r²SCAN predicts that NbO (space group P4/m) has a volume of 14 Å³/atom. Measurements on NbO (Pm-3m) find a volume of 12.44 Å³/atom (diffraction).

r²SCAN+rVV10 gives CoSi2Bi (space group P-3m1) a volume of 18 Å³/atom.

r²SCAN+U gives Ca2NiMoO6 (space group P-1) a volume of 13 Å³/atom.

r²SCAN+U gives Ni2FeF7 (space group P-1) a volume of 11 Å³/atom.